DFT results

* V on ZnTe(110): DFT (r2SCAN) interface energy 0.966 J/m²
* Fm-3m SrS(100) on P-4m2 AlInAs2(100) [zincblende (110)]: r²SCAN+rVV10 with HSE06 band edges valence offset (film less substrate) -1.06 eV, conduction offset (film less substrate) 0.956 eV
* Nb2C(201) [Pnma]/BaGeF6(11-20) [R-3m]: r²SCAN+rVV10 shortest distance across 2.30 Å, interface dipole 0.750 eV
* PtTeSe/WSi2N4 bilayer: r²SCAN+rVV10 with HSE06 band edges electron barrier from the lower sheet into the upper -1.51 eV
* I4/mmm La2BiO2(101) on F-43m GaP(100): r²SCAN+rVV10 with HSE06 band edges (remark: this method failed a lab check: a barrier's change between two metals on one substrate) electron barrier 1.86 eV, hole barrier 0.353 eV
* Ta(110)–LaAlO3(11−20) interface: r²SCAN+rVV10 spacing 1.58 Å
* Sc5Si3(10-10) [P6_3/mcm]/KTaO3(110) [Pm-3m]: r²SCAN+rVV10 shortest distance across 2.03 Å, interface dipole -0.862 eV
* GaP0.3125Sb0.6875/Si0.09375Ge0.78125Sn0.125, strained to In0.45Ga0.55As (110): HSE06+SOC (remark: this method failed a lab check: barrier for electrons) electron barrier from the first layer into the second -0.591 eV
* AcH2(111) [Fm-3m] deposited on MgBr2(0001) [P-3m1]: r²SCAN+rVV10 with HSE06 band edges (remark: this method failed a lab check: a barrier's change between two metals on one substrate) electron barrier -0.128 eV, hole barrier 5.59 eV
* NiAs-type vanadium monotelluride: r²SCAN+rVV10 volume 22.5 Å³/atom [observed: volume 20.61 Å³/atom (diffraction)]
* P-43m Cu3VSe4(100) on F-43m BeSe(100): r²SCAN+rVV10 with HSE06 band edges valence offset (film less substrate) -0.287 eV, conduction offset (film less substrate) -1.93 eV
* AgI(110) [F-43m]/CuNbO3(110) [C2/m], lattice match 2: r²SCAN+rVV10 work of separation 0.372 J/m², shortest distance across 2.23 Å, interface dipole -0.345 eV
* Fm-3m CaSe(100) on Ibam SiSe2(110), fit 2: r²SCAN+rVV10 work of separation 0.266 J/m², shortest distance across 3.17 Å, interface dipole 0.433 eV
* Fe(110) on HfO2(−111) (baddeleyite structure): r²SCAN+rVV10 spacing 1.46 Å
* In0.8125Ga0.1875As/In0.875Al0.125P on In0.875Al0.125As(001): HSE06+SOC electron barrier from the first layer into the second 0.599 eV, hole barrier from the first layer into the second 0.315 eV, calculated first layer's gap 0.351 eV, calculated second layer's gap 1.27 eV
* BaS(100) [Fm-3m] deposited on KCl(100) [Fm-3m], lattice match 2: r²SCAN+rVV10 with HSE06 band edges valence offset (film less substrate) 2.26 eV, conduction offset (film less substrate) -1.27 eV
* Ba1 Cd2 P2 [P-3m1, #164]: r²SCAN+rVV10 density 5.56 g/cm³, energy above competing phases -85 meV/atom, cohesive energy 3.15 eV/atom
* GaAs0.3125Sb0.6875/Al0.875Ga0.125As0.75Sb0.25 on In0.25Ga0.75As(001): HSE06+SOC electron barrier from the first layer into the second -0.00150 eV, hole barrier from the first layer into the second 0.885 eV, calculated first layer's gap 0.727 eV, calculated second layer's gap 1.61 eV
* A-type Y2O3 [P-3m1]: DFT (r2SCAN) volume 13.5 Å³/atom [observed: Y2O3 (Ia-3): volume 14.89 Å³/atom (diffraction)]
* Ni(001)–Zr-terminated CaZrO3(010) interface: r²SCAN+rVV10 (remark: this method failed a lab check: a work of adhesion's change between two substrates) work of separation 1.87 J/m², work of adhesion (at most twice the metal's surface energy) 1.87 J/m², contact angle 111 degrees
* Bi2 Cd2 O7 [Fd-3m, #227]: hybrid DFT (HSE06) magnetic moment 0.00 μB/atom
* Bi2TeO6(110) [Cmce]/InPS4(100) [I-4]: r²SCAN+rVV10 work of separation 0.661 J/m², shortest distance across 1.58 Å, interface dipole 0.462 eV
* Cs1 K2 Nb2 O8 Y1 (01-12) [P-3m1, #164]: DFT (r2SCAN) surface energy 0.48 J/m2
* P63/mmc BN(0001) on P213 FeSi(110): r²SCAN+rVV10 work of separation 0.366 J/m², shortest distance across 3.17 Å, interface dipole -0.579 eV
* Ir2P(111) [Fm-3m]/ThO2(111) [Fm-3m]: r²SCAN+rVV10 (remark: this method failed a lab check: work of separation) work of separation 1.46 J/m²
* Ta(110) on Al2O3(100) (β-gallia structure): r²SCAN+rVV10 spacing 2.43 Å
* ScHfOsAl [F-43m]: DFT (r2SCAN) density 10.35 g/cm³, energy above competing phases 98 meV/atom, cohesive energy 6.05 eV/atom, states at Fermi level 0.10 per eV per atom
* SiO2(001) [P4_12_12] deposited on HfO2(001) [P4_2/nmc]: r²SCAN+rVV10 with HSE06 band edges valence offset (film less substrate) -0.646 eV, conduction offset (film less substrate) 0.605 eV
* Fm-3m RbBr(110) on Pm-3m CsBr(110): r²SCAN+rVV10 work of separation 0.243 J/m², shortest distance across 3.52 Å, interface dipole -0.238 eV
* Fm-3m Xe(111) on I41/a BaAu2O4(110): r²SCAN+rVV10 work of separation 0.106 J/m², shortest distance across 2.81 Å, interface dipole -0.873 eV
* Pnnm PtGe2(110) on Fm-3m Na2Te(110): r²SCAN+rVV10 with HSE06 band edges (remark: this method failed a lab check: a barrier's change between two metals on one substrate) electron barrier 1.25 eV, hole barrier 1.47 eV
* ZnF2(100) [P4_2/mnm]/ZnSe(110) [F-43m]: r²SCAN+rVV10 work of separation 0.660 J/m², shortest distance across 1.97 Å, interface dipole 0.261 eV